Calculated properties

hexagonal AgCuCo₂O₄ (space group No. 187), constrained to the AgCuFe₂O₄ lattice by PET-OMat-S (machine-learned potential) -> wavenumber of the lowest-lying optical phonon at the Brillouin zone centre (negative if imaginary) 50.86 cm^-1
tetragonal In₃GaSb₄ (space group No. 121) by WC -> V/N 33.6 Å³/atom
cubic Cu₇Al (space group No. 225) by PET-OMat-S (machine-learned potential) -> ΔEf -0.09 eV/atom
trigonal AlSCl (space group No. 156), +0.5% axial strain in the [11̄00] direction by HSE06+D3 -> a-axis length 3.636 angstrom, cell parameter along the c axis 6.315 angstrom, mass density 2.177 g/cm^3, avg. NN distance rNN 2.150 angstrom, minimum first-shell distance around Cl 2.075 angstrom, longest Cl bond length in the first coordination shell 2.075 angstrom; vs experimental value: unstrained AlSCl (orthorhombic): density 1.87 g/cm³
GaAl2N3 (space group I4/mmm), -1.6% biaxial strain in the (001) plane by HSE06 -> computed band gap Eg 4.02 eV; vs experimental value: GaAl2N3 (alloy, P63mc): band gap 4.87 eV (film, optical transmittance and reflectance)
AuCu3O2 (space group P2) by r2SCAN -> wavenumber of the lowest-lying optical phonon at the Brillouin zone centre (negative if imaginary) 28.72 cm^-1
trigonal Al₄AsSb₃ (space group No. 156) by LAK -> computed band gap Eg 0.91 eV
orthorhombic Na₂Pd₃Se₄ (space group No. 69) by r2SCAN -> a-axis length 5.889 angstrom, cell parameter along the b axis 11.56 angstrom, cell parameter along the c axis 12.16 angstrom, mass density 5.469 g/cm^3, avg. NN distance rNN 2.622 angstrom, average distance from Pd to its 4 nearest neighbors 2.468 angstrom
tetragonal Li₃SbSe₄ (space group No. 121) by HLE17 -> computed band gap Eg 1.73 eV
In4GaN3As2 (space group R3m) by PET-MAD-S 1.6 (machine-learned potential) -> ΔEf 0.04 eV/atom
Y2Ir2Cu (space group Immm), -3% uniaxial strain along [010] by MACE-MPA-0 (machine-learned potential) -> strain energy 5.097 meV atom⁻¹, uniaxial tensile stress (negative in compression) -2.825 GPa
monoclinic Ca₂Cu₄Te₃Se (space group No. 8), at p = 3 GPa by PBEsol -> V/N 20.9 Å³/atom